Simulation summary

Q: What does PBEsol give for cubic strontium titanate (under biaxial strain of +1.5% in the (001) plane)?
A: The CBM effective mass is 0.56 m0.
As measured, SrTiO3 (Pm-3m) has an electron mass of 1.5 mₑ (a cyclotron mass, at a low temperature, by quantum oscillations, on electron-doped single crystals).